Within SOGGA, NiMoH6 [R-3m] is found to have a V/N of 5.5 Å3/atom. Rh2NiCuAl4 [Amm2] (at 20 gigapascals) was studied in HSE06 hybrid DFT, where its V/N equals 11.7 Å3/atom. Ir2Ni4In2C [P4/mmm] was studied in DFT-LDA, where its V/N equals 12.4 Å3/atom. Within r2SCAN meta-GGA, Ba2Mg2As2O [I4/mmm] is found to have a V/N of 23.6 Å3/atom. Within DFT (PBEsol), BaZrN2 [R-3m] ((10-10) plane strained biaxially by +1.6%) is found to have a V/N of 15.9 Å3/atom. FePt3Ni2 [P-1] (ordered variant in C2/m) was studied in r2SCAN meta-GGA, where its V/N equals 13.5 Å3/atom. AsTe [Fm-3m] was studied in PBEsol+SOC, where its V/N equals 25.0 Å3/atom. AsOFCl2 [P21/c] (at 4 GPa) was studied in rev-vdW-DF2, where its V/N equals 18.2 Å3/atom. Within MACE-MPA-0 (machine-learned potential), Ti3Ru3IrPt2Sn3 [Imm2] (+0.75% [100] uniaxial strain) is found to have a V/N of 15.9 Å3/atom. Within DFT (PBEsol), La3Cd4 [Immm] is found to have a V/N of 26.8 Å3/atom. Within EAM (force field), FeCo3Au3 [Cm] (+1.5% [100] uniaxial strain) is found to have a V/N of 13.7 Å3/atom. Within GFN1-xTB (tight binding), AlB4N5 [I-4] is found to have a V/N of 6.9 Å3/atom. ScMn2Ge4 [I4/mmm] was studied in MACE-MPA-0 (machine-learned potential), where its V/N equals 16.3 Å3/atom. Sr2PtZn [R3m] was studied in PET-MAD-S 1.6 (machine-learned potential), where its V/N equals 33.3 Å3/atom. FeNi4 [I4/m] was studied in MACE-MPA-0 (machine-learned potential), where its V/N equals 11.1 Å3/atom. RbAgC2 [P42/mmc] was studied in DFT (PBEsol), where its V/N equals 26.2 Å3/atom. Within DFT (PBEsol), MgMnPt2N [P4/mmm] (remark: not the ground state) is found to have a V/N of 13.6 Å3/atom. scheelite-type BaMoO4 [I41/a] ((001) plane strained biaxially by -3%) was studied in r2SCAN meta-GGA, where its V/N equals 16.3 Å3/atom. Measurements on unstrained BaMoO4 (I41/a) find a volume of 16.67 Å³/atom (298 K, diffraction). Within PET-OMAD-S (machine-learned potential), Pb3Hg2Sn3S8 [Cm] is found to have a V/N of 23.6 Å3/atom. FeCuSi [Cmcm] (at 8 gigapascals) was studied in r2SCAN meta-GGA, where its V/N equals 11.1 Å3/atom. Sc2MnNi [P4/mmm] was studied in PET-OMat-S (machine-learned potential), where its V/N equals 16.5 Å3/atom. TeS [P63/mmc] was studied in TM, where its V/N equals 21.8 Å3/atom. BaCoGa6 [P4/mmm] was studied in r2SCAN meta-GGA, where its V/N equals 19.1 Å3/atom. Within r2SCAN meta-GGA, Pb2HgS2Cl2 [C2/m] (+3% biaxial strain in the (001) plane) (remark: doubtful: it relaxed to a cell whose proportions differ from the given one's by over 8%) is found to have a V/N of 31.1 Å3/atom. CoPdNi2Si4 [Pm] was studied in DFT (PBEsol), where its V/N equals 12.4 Å3/atom. K2PbHfSe4 [P2/m] was studied in SCAN+rVV10, where its V/N equals 28.3 Å3/atom. Within PET-OMat-S (machine-learned potential), ordered Hf0.75Ti0.25Fe2 [R3m] ((10-10) plane strained biaxially by -1.5%) is found to have a V/N of 13.4 Å3/atom. Within PET-OMat-S (machine-learned potential), T1-Mo5Si3 (+1.5% [110] uniaxial strain) is found to have a V/N of 14.5 Å3/atom. In the lab, unstrained Mo5Si3 (I4/mcm) shows a volume of 14.17 Å³/atom (diffraction). UPt2P2 [P4/nmm] was studied in MACE-MPA-0 (machine-learned potential), where its V/N equals 17.1 Å3/atom. HfSb [P63/mmc] was studied in DFT (PBEsol), where its V/N equals 23.6 Å3/atom. Within MACE-MPA-0 (machine-learned potential), ordered NiSi0.25Ge0.75 [Pm] is found to have a V/N of 13.3 Å3/atom. Within MACE-MPA-0 (machine-learned potential), Ti2ZnGa3 [Cmmm] (-0.5% [100] uniaxial strain) is found to have a V/N of 15.4 Å3/atom.